Calculated properties

According to r²SCAN+U, hexagonal Fe$_{2}$BP$_{3}$O$_{12}$ in P6$_{3}$/m has a formation enthalpy of -2.3 eV per atom. According to HSE, γ-Sr$_{2}$GeSe$_{4}$ has a calculated bandgap energy of 2.7 eV. Measurements on Sr2GeSe4 (Ama2) find a band gap of 2.0 eV (optical).